Computed values

Calculations on the (10-10) Al3AuRh2Zr3 surface [P-62m, #189] (t_film = 6.3 Å) with HSE yield a work function of 3.95 eV.

Calculations on a slab cut parallel to the (100) plane of ZnAuNi2 (slab thickness of about 8 Å, indexed in the ordered cell, Au atoms nearest the surface replaced with Cu) with r²SCAN (remark: doubtful: the cells may be in different spin or electronic states, so their differences needn't come from the stated change) yield a work function of 4.78 eV.

Calculations on the (100) Pd3Se surface [Cmcm, #63] (t_film = 7.7 Å) with optB88-vdW yield a work function of 4.57 eV.

Calculations on the (010) Al7Ga2W2 surface [C2/m, #12] (t_film = 8.1 Å) with rMS-RPBEl yield a work function of 3.91 eV.

With GGA-PBEsol, we obtain for the (100) RhRuCaAs2 surface [I-4m2, #119] (t_film = 6.1 Å) a work function of 4.07 eV.

Calculations on an isolated sheet of WTaS3Se [Pm, #6] (thickness 1 layer) with HSE12+SOC (remark: doubtful) yield a work function of 5.70 eV.

With WC, we obtain for the (0001) W4Nb3 surface [R-3m, #166] (t_film = 12.9 Å) a work function of 3.20 eV.

Calculations on the (11-20) hexagonal C40 TiSi2 surface (t_film = 8.6 Å) with HSE yield a work function of 4.06 eV. In experiments on TiSi2 (Fddd), the work function is 3.95 eV.

With GGA-PBEsol, we obtain for the (010) Cu3TiO4 surface [Cm, #8] (t_film = 4.4 Å) a work function of 5.11 eV.

With HISS, we obtain for the (001) AlTaB surface [Cmcm, #63] (t_film = 6.2 Å) (remark: doubtful) a work function of 4.22 eV.

Calculations on the (010) surface of CaIrGaSn [Cmc21] (10.5 Å film) with r²SCAN yield a work function of 2.93 eV.

With r2SCAN+rVV10, we obtain for Ni_Rh in a sheet of RhSbS3 (substitution level 1/8) a work function of 5.36 eV.

With HSE, we obtain for the (101) Au4Fe surface [I4/mmm, #139] (t_film = 8.4 Å) a work function of 4.88 eV.

With GGA-PBEsol, we obtain for the (010) Zn5Ni2La surface [Immm, #71] (t_film = 7.2 Å) a work function of 3.96 eV.

Calculations on the (110) ZnPdRhMg surface [F-43m, #216] (t_film = 4.3 Å) with r2SCAN+SOC yield a work function of 4.25 eV.

Calculations on the (110) WTa2 surface [Cmcm, #63] (t_film = 9.4 Å) with r²SCAN yield a work function of 3.72 eV.

Calculations on the (100) surface of Ti6MoCu [I4/mmm] (10.7 Å film) with r²SCAN yield a work function of 4.11 eV.

With GGA-PBEsol, we obtain for the (11-20) surface of NiBiTe [P3m1] (16.0 Å film) a work function of 4.58 eV.

Calculations on the (100) Al2GaBN4 surface [I-4, #82] (t_film = 6.3 Å) with r2SCAN+D3(BJ)-ATM (remark: doubtful: a missing or small moment may come from starting with too little spin, or none) yield a work function of 5.99 eV.

Calculations on a slab cut parallel to the (111) plane of Pb3Yb (thickness ~8 Å, Pd replacing the outermost Pb atoms) with r²SCAN yield a work function of 3.45 eV.

Calculations on the (11-20) wurtzite MnTe surface [P63mc, #186] (t_film = 6.6 Å) with LDA (remark: not the ground state) yield a work function of 4.88 eV. In experiments on MnTe (P63mc), the work function is 4.2 eV (film, UPS).

With r²SCAN, we obtain for an isolated sheet of VZr2Hf2Se10 [C2/m, #12] (layer count 2) a work function of 5.91 eV.

With r²SCAN, we obtain for the (11-20) WNb3C4 surface [R-3m, #166] (t_film = 6.3 Å) a work function of 4.05 eV.

Calculations on the (001) In2ZnSc surface [Cmcm, #63] (t_film = 9.9 Å) with r2SCAN+rVV10 yield a work function of 4.06 eV.

With LDA, we obtain for a neutral As-on-Te antisite in a sheet of TeAsCl (36-atom cell) (remark: doubtful) a work function of 6.93 eV.

With TASK, we obtain for the (001) Ga2Os surface [Fddd, #70] (t_film = 6.5 Å) a work function of 4.25 eV.

With LDA, we obtain for the (010) surface of Mg2TaN3 [C2/m] (4.6 Å film) a work function of 4.78 eV.

With r²SCAN, we obtain for the (11-20) Zn2Zr3La2 surface [R3m, #160] (t_film = 12.7 Å) a work function of 3.38 eV.

Calculations on an isolated sheet of BiTeSe4 [P2/m, #10] (thickness 1 layer) with r²SCAN yield a work function of 5.84 eV.

Calculations on a sheet of C [P6/mmm] (4 layers) with r2SCAN+rVV10 (remark: doubtful) yield a work function of 4.31 eV. Experimentally, C (graphene, P63/mmc) has a work function of 4.31 eV (monolayer, film, 300 K, scanning Kelvin probe microscopy with gold-calibrated tip).

With r²SCAN, we obtain for a slab cut parallel to the (11-20) plane of SnSc2N (slab thickness of about 10 Å, indexed in the ordered cell, Sc atoms nearest the surface replaced with Lu) a work function of 3.08 eV.

Calculations on the (0001) Ga2Au2Sb surface [P63/mmc, #194] (t_film = 19.2 Å) with HSE yield a work function of 4.11 eV.